Simulation summary

Measurements on ZnGa2GeN4 (alloy, P63mc) find a band gap of 3.02 eV. Calculations on ZnGa<sub>2</sub>GeN<sub>4</sub> in Pc, #7 with G0W0 with spin-orbit coupling yield a calculated band gap of 3.25 eV.

With HSE06, on the structure from r2SCAN+U, of the electrons alone, at long wavelengths, we obtain for Sr<sub>4</sub>CrTiV<sub>2</sub>O<sub>12</sub> in Cmmm, #65 an optical index n of 2.420 and a n<sub>max</sub> − n<sub>min</sub> of 0.039.

Calculations on O1-nickel dioxide with r2SCAN+U yield a compression modulus of 64 GPa.

Calculations on KGaV<sub>2</sub>O<sub>7</sub> in P2<sub>1</sub>, #4 with r2SCAN+U yield a compression modulus of 23 GPa.

Calculations on RbLiAlF5 in C2/c with the Bethe-Salpeter equation for an X-ray absorption spectrum (on r2SCAN's bands) yield a Bethe–Salpeter Li 1s photoabsorption cross section at the lowest-energy peak of 9.60 Mb.

With r²SCAN, we obtain for the (10-12) facet of LuYCo<sub>4</sub> in P-3m1, #164 a surface formation energy of 1.66 J/m2.

Calculations on CsGeI3 in R3m with r2SCAN+rVV10 yield a wavenumber of the softest optical phonon of 32 1/cm, a max. Gamma-point phonon frequency (incl. LO/TO splitting) of 169 1/cm and a frequency of Cs vibrating in phase with its periodic images of 34 1/cm.

With GGA-PBEsol, we obtain for Y4ZrIr2Si in I4/mcm a calculated band gap of 0.00 eV.

Calculations on β-NaFeO2-type zinc germanium nitride (temperature: 300, grain: 20) with r²SCAN yield a phonon thermal conductivity κ<sub>ph</sub> in the direction where it is highest, from the Boltzmann equation with r2SCAN at room temperature of 67.83 W/(m·K), an isotope-pure κ<sub>ph</sub> at room temperature, averaged over directions (BTE, r2SCAN) of 69.54 W/(m·K), a proportion of heat-carrying phonon scattering due to four-phonon interactions in an r2SCAN BTE calculation at room temperature of 3.8 %, a phonon mean-free-path at a normalised accumulated thermal conductivity of 0.5 at room temperature (Peierls–Boltzmann equation, r²SCAN) of 462.6 nm, a lattice thermal conductivity κ<sub>a</sub> at room temperature from r2SCAN BTE calculations of 62.39 W/(m·K) and a lattice contribution to the thermal conductivity along b at room temperature (Boltzmann transport, r2SCAN meta-GGA) of 63.09 W/(m·K).

With r²SCAN, we obtain for HfTa<sub>2</sub>Fe<sub>3</sub>Sb<sub>3</sub> in Imm2, #44 a highest magnetic moment on any atom of 0.88 μB, a μ_0M_s of 0.00 T, a magnitude of the spin polarization at the Fermi level of 0.00 % and a magnetic energy difference ΔE = E<sub>other</sub> − E<sub>FM</sub> (lowest-energy other order) of -6 meV per magnetic atom.

With r2SCAN+rVV10, we obtain for Ba<sub>3</sub>ScSbTeS<sub>3</sub> in P-3, #147 an E<sub>f</sub> of -2.02 eV atom⁻¹.

As measured, CdSnP2 (I-42d) has a thermal conductivity of 14 W/(m K) (chalcopyrite, 300 K). Calculations on CdSnP2 in I-42d (temperature: 300) with Boltzmann equation in PET-MAD, on a structure that the potential relaxed and DFT didn't yield a coherence fraction κ<sub>C</sub>/κ<sub>L</sub> at room temperature (MLIP, BTE) of 0.60 %, a four-phonon scattering rate normalized to the total rate for heat-carrying phonons at room temperature (BTE with MLP force constants) of 16.5 %, a phonon MFP at 50% of cumulative κ<sub>L</sub> at room temperature from the Boltzmann transport equation with an MLIP of 346.0 nm, a lattice thermal conductivity along the a axis at room temperature from the Boltzmann transport equation with a machine learning interatomic potential of 17.59 W/(m·K), a lattice thermal conductivity κ<sub>b</sub> at room temperature from BTE calculations with an ML potential of 17.59 W/(m·K) and a c-axis lattice thermal conductivity at room temperature from the Boltzmann transport equation with a machine-learned potential of 18.08 W/(m·K).

Calculations on Sr3Nb4O8Te in P21/m with r²SCAN yield a compression modulus of 119 GPa.

Calculations on Sr<sub>4</sub>Be<sub>2</sub>GeSi<sub>3</sub>O<sub>14</sub> in Cm, #8 with r²SCAN yield a net magnetization of 0.00 μ_B/atom.

With r²SCAN, we obtain for ScHf2Ir2PdBiSb2 in Imm2 a density ρ of 11.62 g/cm³, an energy above the convex hull of competing phases of 49 meV atom⁻¹ and an E<sub>coh</sub> per atom of 5.67 eV atom⁻¹.

Calculations on the (110) surface of Ta6PtAl in Pm-3 with r²SCAN yield a surface formation energy of 2.73 J/m2.

With r²SCAN, we obtain for BaCaMgTe<sub>3</sub> in Pnma, #62 an E<sub>f</sub> of -1.65 eV atom⁻¹.

With HSE06 with independent particles, at long wavelengths, we obtain for MgPd<sub>3</sub>O<sub>7</sub> in R-3, #148 (wavelength: 193) a HSE06 independent-particle refractive index in the long-wavelength limit of 2.51 and a Δn(ω→0) (IPA on HSE06 bands) of 0.394.

With r²SCAN, we obtain for the (2-1-13) facet of LaAgTi<sub>2</sub>O<sub>6</sub> in R3, #146 (remark: may be polar) a surface formation energy of 1.26 J/m2.

With r²SCAN, we obtain for Al<sub>4</sub>GeAs<sub>2</sub>Se in P-42m, #111 a net magnetization of 0.00 μ_B/atom.

Calculations on indium monoxide (InO) in I4/mmm, #139 with Boltzmann equation in r2SCAN yield an off-diagonal share of the lattice thermal conductivity at room temperature from r2SCAN Boltzmann transport of 1.23 %, a r2SCAN Boltzmann-transport lattice thermal conductivity anisotropy (highest/lowest direction) at room temperature of 1.24, a smallest principal value of the lattice thermal conductivity tensor at room temperature from the Boltzmann transport equation with r²SCAN of 20.37 W/(m·K), a mean ratio of phonon line width to phonon frequency at room temperature (DFT-BTE, r2SCAN) of 1.85 % and a Tr(κ<sub>L</sub>)/3 at room temperature from DFT (r2SCAN) and the Boltzmann transport equation of 23.56 W/(m·K).

With Boltzmann equation in PET-MAD, on a structure that the potential relaxed and DFT didn't, we obtain for Sr<sub>6</sub>Cu<sub>2</sub>O<sub>9</sub> in Pbam, #55 (temperature: 300) a directionally averaged lattice contribution to the thermal conductivity at room temperature (MLFF + BTE) of 3.40 W/(m·K), a BTE-calculated κ<sub>latt</sub> in the direction of easiest heat flow at room temperature (ML interatomic potential) of 3.72 W/(m·K), a smallest eigenvalue of κ<sub>lat</sub> (ML potential, phonon BTE, T = 300 K) of 3.18 W/(m·K), a κ<sub>L</sub>,max/κ<sub>L</sub>,min at room temperature (MLIP, BTE) of 1.17, a MLIP-BTE average κ<sub>lat</sub> at room temperature with no isotope scattering of 3.42 W/(m·K) and a mean ratio of phonon linewidth to phonon frequency at room temperature from the Boltzmann equation with MLIP force constants of 3.51 %.

With r²SCAN, we obtain for pyrite-type manganese diselenide a density ρ of 5.38 g/cm³, an energy above the convex hull of competing phases of 47 meV atom⁻¹ and an E<sub>coh</sub> per atom of 3.39 eV atom⁻¹.

With r²SCAN, we obtain for CoNi in Pmma, #51 an E<sub>f</sub> of -0.02 eV atom⁻¹.